Experiment gives AgGaS2 (I-42d) a Debye temperature of 255 K. DFT-LDA predicts that chalcopyrite silver gallium disulfide has a speed of sound for longitudinal waves of 4.78 km/s, a shear sound velocity of 2.20 km/s and a Θ_D of 268 K.

In the lab, Ti2O3 (R-3c) shows a shear modulus of 94.5 GPa and a Poisson's ratio of 0.303 (α-Al2O3 type, 300 K, Hill average of single-crystal constants, ultrasonic pulse). BLYP predicts that corundum-type dititanium trioxide has a G (polycrystalline average) of 85.8 GPa, a polycrystalline Young's modulus E of 225 GPa, a ν (polycrystalline) of 0.313, a C11 of 319 GPa, a C12 of 142 GPa and a C13 of 149 GPa.

Measurements on KOs2O6 (Fd-3m) find a volume of 14.25 Å³/atom (diffraction). MS2 predicts that beta-pyrochlore KOs2O6 has a V/N of 14 Å3/atom.

Measurements on LuPO4 (I41/amd) find a bulk modulus of 184 GPa (powder, high-pressure X-ray diffraction). r2SCAN meta-GGA predicts that xenotime-type lutetium(III) phosphate has a bulk elastic modulus of 162 GPa.

Measurements on Y2Mo4O15 (P21/c) find a = 6.811, b = 9.583, c = 10.512 Å (monoclinic, single crystal, 293 K, single-crystal X-ray diffraction, on the paper's own axes). vdW-DF3-opt2 predicts that monoclinic Y2Mo4O15 [P21/c, no. 14] has a lattice parameter a of 6.782 Å, a lattice parameter b of 9.630 Å, a unit-cell edge length c of 10.550 Å and a crystallographic angle β of 105.55 °.

Experimentally, LuC2 (I4/mmm) has a formation enthalpy of -117 kJ/mol, or -0.404 eV/atom (298 K). B3LYP predicts that CaC2-type lutetium dicarbide has a ΔE_f of -0.3 eV per atom.

optB86b-vdW predicts that monoclinic calcium aluminum silicon nitride (CaAlSiN3) [Cc, no. 9] has a V/N of 12 Å3/atom.

In the lab, NdN (Fm-3m) shows a formation enthalpy of -327 kJ/mol (rock salt). r2SCAN meta-GGA gives NaCl-type neodymium(III) nitride a ΔE_f of -1.6 eV per atom.

As measured, Be4Si2O7(OH)2 (Cmc21) has a = 8.713, b = 15.268, c = 4.568 Å (diffraction, on the paper's own axes). revPBE+D3 gives bertrandite Be4Si2O7(OH)2 a lattice parameter a of 8.663 Å, a lattice parameter b of 15.037 Å and a unit-cell edge length c of 4.557 Å.

In the lab, KN3 (I4/mcm) shows a = 6.091, c = 7.056 Å (body-centred tetragonal). revPBE predicts that tetragonal potassium azide has a lattice parameter a of 6.382 Å and a unit-cell edge length c of 7.532 Å.

As measured, V4O7 (P-1) has a band gap of 0.15 eV. PBE0 gives Magnéli phase tetravanadium heptoxide a computed E_g of 2.9 eV.

Experimentally, Sn3N4 (Fd-3m) has a shear modulus of 64 GPa (γ, spinel, nanoindentation). r²SCAN0 predicts that γ-tritin tetranitride has a G (polycrystalline average) of 120 GPa, a polycrystalline Young's modulus E of 302 GPa, a ν (polycrystalline) of 0.264, a C11 of 320 GPa, a C12 of 160 GPa and a C13 of 160 GPa.

Experimentally, AlAs (F-43m) has a bulk modulus of 77 GPa (zincblende). PET-OMat, Reuss's bound at 300 K, on a structure that the potential relaxed and DFT didn't predicts that zinc-blende aluminium arsenide [F-43m, no. 216] has a bulk elastic modulus of 66 GPa.

In the lab, As4S3 (Pnma) shows a bulk modulus of 17 GPa (dimorphite, isothermal, static compression). r²SCAN0 gives dimorphite (tetraarsenic trisulfide) a bulk elastic modulus of 5 GPa.

As measured, SrPbO3 (Pnma) has a volume of 14.54 Å³/atom (diffraction). r²SCAN0 predicts that orthorhombic perovskite strontium metaplumbate has a V/N of 14 Å3/atom.

Measurements on YAl3(BO3)4 (R32) find a = 9.287 Å. vdW-DF-cx predicts that YAB (yttrium aluminium borate) [R32, no. 155] has a lattice parameter a of 9.328 Å and a unit-cell edge length c of 7.218 Å.

Experimentally, YMg (Pm-3m) has a C44 of 39 GPa. BLYP predicts that B2 YMg [Pm-3m] has a C33 of 47.2 GPa, a C44 of 33.1 GPa and a C66 of 33.1 GPa.

In experiments on GaN (F-43m), the zone-centre TO phonon is 555 cm⁻¹ (zincblende, 298 K, Raman). LAK gives beta-gallium mononitride a ν_TO(Γ) of 541 cm⁻¹.

As measured, Co3O4 (Fd-3m) has a formation enthalpy of -1.3 eV/atom (spinel, 298 K). rev-vdW-DF2 predicts that cubic cobaltosic oxide has a ΔE_f of -1.2 eV per atom.

optB88-vdW gives Dy2S3 [Pnma] a ΔE_f of -2.3 eV per atom.

Experiment gives Cs3Bi2I6Cl3 (P-3m1) an optical gap of 2.07 eV. G0W0 from r²SCAN, plus r²SCAN's shift by spin-orbit coupling gives Cs3Bi2I6Cl3 [P-3m1] (on the r2SCAN+rVV10 structure) a computed minimum direct band gap of 2.88 eV.

Experiment gives TeO2 (P41212) an optical gap of 3.75 eV (α). G0W0 from r²SCAN gives α-TeO2 [P41212] (on the r2SCAN structure) a computed E_g of 4.6 eV.

Experiment gives SrB6 (Pm-3m) a = 4.193 Å. revTPSS gives cubic strontium boride (SrB6) [Pm-3m, no. 221] a lattice parameter a of 4.178 Å.

In experiments on NbC (Fm-3m), a = 4.469 Å (NaCl type, 293 K). SCAN gives cubic columbium carbide a lattice parameter a of 4.474 Å.

PBE0 predicts that rhombohedral barium chromate(V) (Ba3Cr2O8) [R-3m, no. 166] has a computed minimum direct band gap of 2.97 eV.

BEEF-vdW gives orthorhombic PbVO3Cl [Pnma, no. 62] a V/N of 18 Å3/atom.

DFT-LDA predicts that C15 LuAl2 has a ΔE_f of -0.5 eV per atom.

In experiments on LiAlSi2O6 (C2/c), the formation enthalpy is -730.1 kcal/mol (α spodumene, 298 K). SCAN gives LiAlSi2O6 [C2/c] a ΔE_f of -3.1 eV per atom.

vdW-DF3-opt2 predicts that hexagonal rhenium tetraboride (ReB4) [P63/mmc, no. 194] has a C33 of 1009 GPa, a C44 of 171 GPa and a C66 of 222 GPa.

In the lab, TlMnCl3 (phase not stated) shows an ordered moment of 4.7 μB (for Mn, 4.2 K, neutron diffraction). r²SCAN+D4 predicts that cubic perovskite thallium manganese trichloride [Pm-3m, no. 221] has a spin moment of manganese of 4.36 Bohr magnetons.

In the lab, PtS2 (P-3m1) shows a highest zone-centre phonon of 343 cm⁻¹ (film, Raman). r2SCAN meta-GGA predicts that 1T-platinum disulphide [P-3m1, no. 164] (remark: without LO-TO splitting) has a highest optical phonon frequency at Γ of 340 cm⁻¹.

Experimentally, LaCuO2 (R-3m) has a highest zone-centre phonon of 652 cm⁻¹ (3-layer polytype, powder, Raman). MS2 gives delafossite LaCuO2 [R-3m] (remark: without LO-TO splitting) a highest optical phonon frequency at Γ of 649 cm⁻¹.